## W2Co3Ni3 (R32), (10-10) surface, 3.9 Å film
DFT (r2SCAN) results
density of electronic states g(E) within roughly 0.2 eV on either side of the Fermi level: 0.823 states/eV per atom
spin polarization P close to the Fermi level: -19.54 %
largest local magnetic moment (spin contribution): 1.844 μ_B

## Ca₄SnP (P4/mmm, #123), (101) face, film thickness 8.2 Å
DFT (r2SCAN) results
density of electronic states g(E) within roughly 0.2 eV on either side of the Fermi level: 0.337 states/eV per atom

## Ti₃Ru₃Ni₂Al₂ (Amm2, #38), (010) face, film thickness 4.1 Å
HSEsol results
density of electronic states g(E) within roughly 0.2 eV on either side of the Fermi level: 0.486 states/eV per atom

## Zr₆CN₂ (P-31m, #162), (10-10) face, film thickness 14.7 Å
hybrid DFT (HSE06) results
density of electronic states g(E) within roughly 0.2 eV on either side of the Fermi level: 0.635 states/eV per atom

## La₂Fe₂O₃S₂ (I4/mmm, #139)
DFT (PBEsol) results
density of electronic states g(E) within roughly 0.2 eV on either side of the Fermi level: 0.536 states/eV per atom
spin polarization P close to the Fermi level: -17.35 %
largest local magnetic moment (spin contribution): 2.831 μ_B
experiment: ordered moment 3.3 μB (anti-Sr2MnO2Mn2Sb2 type, tetragonal, for Fe, 1.8 K, neutron powder diffraction)

## Ti₆C₅ (C2/m, #12), (110) face, film thickness 13.1 Å
DFT (PBEsol) results
density of electronic states g(E) within roughly 0.2 eV on either side of the Fermi level: 0.419 states/eV per atom

## Mg₅In₂Sn₂ (C2/m, #12), (001) face, film thickness 18.5 Å
r2SCAN+SOC results
density of electronic states g(E) within roughly 0.2 eV on either side of the Fermi level: 0.347 states/eV per atom

## MgTiAuAg (F-43m, #216), (110) face, film thickness 6.8 Å
GAM results
density of electronic states g(E) within roughly 0.2 eV on either side of the Fermi level: 1.179 states/eV per atom

## BaNiSi (P4/nmm), (100) surface, 6.0 Å film
DFT (r2SCAN) results
density of electronic states g(E) within roughly 0.2 eV on either side of the Fermi level: 0.659 states/eV per atom

## Ni₃AgSn₃ (Cm, #8), (010) face, film thickness 4.1 Å
DFT (r2SCAN) results
density of electronic states g(E) within roughly 0.2 eV on either side of the Fermi level: 0.753 states/eV per atom

## A-type terbium(III) oxide, (0001) face, film thickness 11.5 Å
DFT (r2SCAN) results
remark: doubtful: the cell isn't fully relaxed
density of electronic states g(E) within roughly 0.2 eV on either side of the Fermi level: 2.439 states/eV per atom
spin polarization P close to the Fermi level: -26.95 %
largest local magnetic moment (spin contribution): 5.948 μ_B

## ScAuIn (P-6m2, #187), (11-20) face, film thickness 4.7 Å
DFT (PBEsol) results
remark: doubtful
density of electronic states g(E) within roughly 0.2 eV on either side of the Fermi level: 1.337 states/eV per atom